Calculated properties

BiGd2O2(1 0 0) surface [I4/mmm], 5.8 Å film by r2SCAN (remark: doubtful) → near-EF spin polarization 23.91 %
Ag2Cu7 [Immm] by r2SCAN-L (remark: doubtful: it includes the strain energy of another functional's geometry) → formation energy per atom 0.06 eV per atom
RhCo4Al5 [P4/mmm], Ni substituting for Rh, 1 in 4 by PBEsol → substitutional energy 0.91 eV
SrO2(0 1 0) surface [Immm], 10.9 Å film by r2SCAN+rVV10 → surface energy per unit area 1.02 J m⁻²
YNiO3 [Pnma], (100) surface, 5.5 Å film by HSE06 → calculated band gap 1.71 eV
Ti3Si5C8 [Cm], Ge dopant on a Si site (site 5 of 5), 1 in 10 by mBEEF (remark: doubtful: it includes the strain energy of another functional's geometry) → substitutional energy 1.37 eV
Zn3Pd4Mg [P4/mmm], neutral Pd-on-Zn antisite defect (site 2 of 3), 32-atom cell by r2SCAN → density of states within about 0.4 eV of the Fermi energy 0.212 states/eV per atom
MoSi2-type AlAu2, Fe dopant on an Al site, 1 in 9 by HSE06 → substitutional energy 0.77 eV
RuTi4 [R-3m] by vdW-DF → density of states within about 0.2 eV of the Fermi energy 1.063 states/eV per atom
Nb2CSSe, neutral Nb monovacancy (6-fold site) in a sheet, 35-atom cell by PBEsol (remark: doubtful) → work function Φ 5.17 eV
TiCs2F4Cl2(0 1 0) surface [C2/m], 6.9 Å film by r2SCAN → conduction band minimum below the vacuum level 3.46 eV
Ir6Zr2B [Fm-3m] by r2SCAN → lattice parameter along the a axis 8.072 angstrom, mass density 17.00 g cm⁻³, average nearest-neighbor distance ⟨dNN⟩ 2.254 angstrom, minimum interatomic distance 2.082 angstrom [experiment: a = 7.99 Å (powder, X-ray diffraction)]
Hf2ScN3(10-10) surface [P-3m1], 8.2 Å film by SOGGA (remark: doubtful: it includes the strain energy of another functional's geometry) → surface energy per unit area 3.45 J m⁻²
RuV8(1 0 1) surface [I4/mmm], 11.2 Å film by r2SCAN+SOC → work function Φ 3.82 eV
Bi2InSe4Cl [C2/m], neutral Se vacancy (next to 2 Bi and 1 In), 24-atom cell, from the pure elements by rev-vdW-DF2 (remark: doubtful: it includes the strain energy of another functional's geometry) → E_f 1.79 eV
Fe8Al7Pt [Cmmm], middle pair by PBEsol+DMFT → long-time d-shell moment in the paramagnet (maximum over sites) 0.743 Bohr magnetons, largest instantaneous d-electron local moment 1.826 Bohr magnetons
FeBaTeO6(11-20) surface [P312], 5.1 Å film by PBEsol+DMFT → long-time d-shell moment in the paramagnet (maximum over sites) 3.770 Bohr magnetons, largest instantaneous d-electron local moment 3.894 Bohr magnetons
V2TiHf2S10 [P-3m1] by vdW-DF-C09 → density of states within about 0.4 eV of the Fermi energy 0.378 states/eV per atom, near-EF spin polarization 63.28 %, largest single-site spin moment (m_max) 1.171 Bohr magnetons
Ca3Pd2 [P4/mbm], (101) surface, 14.5 Å film by vdW-DF-C09 → density of states within about 0.2 eV of the Fermi energy 0.515 states/eV per atom
Sb2Se3, Te substituting for Se (site 1 of 2) in a sheet, 1 in 18 by HSE06 (remark: doubtful: it includes the strain energy of another functional's geometry) → substitutional energy 0.34 eV
Ga2ZnV, (100) slab, about 9 Å thick, with Nb for the outermost V by PBEsol → density of states within about 0.2 eV of the Fermi energy 0.752 states/eV per atom, near-EF spin polarization 0.28 %, largest single-site spin moment (m_max) 0.211 Bohr magnetons
Sn7Y3(1 0 0) surface [Cmmm], 6.5 Å film by PBEsol → work function Φ 3.90 eV
rock-salt TiC [Fm-3m], Cl dopant on a C site, 1 in 27 by HSE06 → density of states within about 0.4 eV of the Fermi energy 0.142 states/eV per atom
YWN3 [C2/c] by HSE06 → lattice parameter along the a axis 11.04 angstrom, cell parameter along the b axis 9.531 angstrom, lattice constant c 6.246 angstrom, mass density 6.856 g cm⁻³, average nearest-neighbor distance ⟨dNN⟩ 1.916 angstrom, lattice angle β of the conventional cell 111.9 degrees